DFT results

| Compound | Space group | Case | measured | Functional | Remark | Result |
|---|---|---|---|---|---|---|
| Sr2CaHf2O7 | I4mm | - | - | MACE-MPA-0+D3(BJ) (machine-learned potential) | - | formation energy per atom -3.5 eV/atom |
| NaAg2SbS4 | I-42m, no. 121 | - | - | HSE06@PBE | - | theoretical E_g (direct) 1.647 eV |
| willemite-II silicon nitride | - | at p = 4 GPa | Si3N4 (amorphous) at ambient pressure: band gap = 5.0 eV (298 K) | PBEsol0 | - | theoretical E_g 6.2 eV |
| B2 rubidium iodide | - | - | RbI (Fm-3m): volume = 49.47 Å³/atom (diffraction) | LDA | - | volume 38 Å³/atom |
| W2CrN3 | P-6m2, no. 187 | - | - | PBE | not the ground state | magnetic moment 0.3 μB per atom |
| Ga3Al3As2Sb4 | Cm, no. 8 | (100) plane strained biaxially by -2.4%, remaining dimensions unchanged | - | PBE | - | theoretical E_g 0.3 eV |
| ordered Si3.5Ge1.5C2 | R3m, no. 160 | at p = 6 GPa | - | rev-vdW-DF2 | - | density of states within about 0.4 eV of the Fermi energy 0.237 states/eV per atom |
| IrAgCuAl9 | P4mm, no. 99 | biaxial ε_∥ = +2.25%, (001) plane | - | PBE | doubtful | energy relative to the unstrained structure 7.685 meV/atom |
| ordered Al0.5In0.5Sb | P-4m2, no. 115 | - | - | PBE | - | theoretical E_g 0.8 eV |
| Mn5FeSn2 | Amm2 | +2.4% biaxial strain in the (010) plane, other dimensions held | - | PBE | - | magnetic moment 1.4 μB per atom |
| LuGa2AlO6 | R3 | - | - | r²SCAN | - | theoretical E_g 3.9 eV |
| NbMo2 | P-3m1, no. 164 | - | - | r²SCAN | - | volume 16 Å³/atom |
| Fe3CuZn4 | Im-3m, no. 229 | - | - | PBE | not the ground state | density ρ 7.919 g/cm³; average nearest-neighbor distance ⟨d_NN⟩ 2.560 angstrom; cell parameter a 5.912 angstrom; avg. NN distance at the Fe site (8 neighbors) 2.560 angstrom |
| In2PAs | P-4m2 | - | - | PBE | doubtful | elastic stiffness constant C44 33.79 GPa; Hill-averaged Poisson ratio 0.297; Vickers hardness (empirical model) 3.803 GPa; longitudinal wave velocity of the polycrystalline aggregate 4.188 km s⁻¹; transverse acoustic velocity v_T in polycrystalline form 2.250 km s⁻¹; Θ_D (elastic) 246.3 K |
| Ca2AsH | P-6m2, no. 187 | at p = 6 GPa | - | r²SCAN | - | volume 25 Å³/atom |
| NbTiN2 | P4/mmm, no. 123 | - | - | WC | - | density of states within about 0.2 eV of the Fermi energy 0.440 states/eV per atom; average electron speed at the Fermi level 8.051 10⁵ m/s |
| ordered Cd0.5Hg0.5S | P3m1, no. 156 | - | - | PBE | - | bulk elastic modulus 52 GPa |
| ordered In0.75Ga0.25N | P3m1, no. 156 | +1.6% axial strain in the [0001] direction | - | HSE06 | - | theoretical E_g 0.8 eV |
| ordered InTe0.5Se0.5 | P-6m2, no. 187 | biaxial ε_∥ = +3%, (0001) plane | - | r2SCAN+D3(BJ) | - | theoretical E_g 0.0 eV |
| layered lithium nickelate | - | biaxial ε_∥ = +3.6%, (0001) plane | - | PBE | - | magnetic moment 0.2 μB per atom |
| PtNi3Al4 | Cmmm, no. 65 | - | - | LAK | - | density of states within about 0.2 eV of the Fermi energy 0.394 states/eV per atom |
| ordered Ge0.5Sn0.5I2 | - | 2D slab | - | PBE | - | IP 5.8 eV |
| Sn3Ge3Si6N16 | P1, no. 1 | - | - | PET-OMat-S+D3(BJ) (machine-learned potential) | - | volume 12 Å³/atom |
| HfTiZr2S8 | C222, no. 21 | biaxial ε_∥ = +3%, (100) plane | - | GFN1-xTB (tight binding) | doubtful | hole effective mass (harmonic mean over directions) 0.777 m₀ |
| AlPN2 | P-6m2, no. 187 | - | - | r2SCAN+rVV10 | - | density of states within about 0.2 eV of the Fermi energy 0.367 states/eV per atom |
| CdSnGe2O7 | C2, no. 5 | biaxial ε_∥ = -1.6%, (001) plane | - | HSE06@PBE | - | theoretical E_g (direct) 3.935 eV |
| MnIn2TiO6 | P-6m2 | -3% uniaxial strain along [11-20] | - | MACE-MPA-0 (machine-learned potential) | - | energy relative to the unstrained structure 4.069 meV/atom; uniaxial stress (tension positive) -3.490 GPa |
| cadmium germanium arsenide (CdGeAs2) | Aem2, no. 39 | (100) plane strained biaxially by +1.6%, remaining dimensions unchanged | - | PBEsol | - | energy relative to the unstrained structure 5.203 meV/atom; average in-plane stress (tensile positive) 2.085 GPa |
| ordered MoS1.5Te0.5 | Imm2, no. 44 | at p = 6 GPa | - | PBE+D3(BJ) | - | theoretical E_g (direct) 0.835 eV |
| FeNbTe4 | Pm, no. 6 | (001) plane strained biaxially by +3%, remaining dimensions unchanged | - | rev-vdW-DF2 | - | theoretical E_g 0.0 eV |
| MnFe2Co2Ni7 | Amm2, no. 38 | (001) plane strained biaxially by -3.6%, remaining dimensions unchanged | - | MEAM (force field) | - | energy relative to the unstrained structure 45.12 meV/atom; average in-plane stress (tensile positive) -19.55 GPa |
| SbGaS2Te | Imm2, no. 44 | - | - | r²SCAN | - | volume 31 Å³/atom |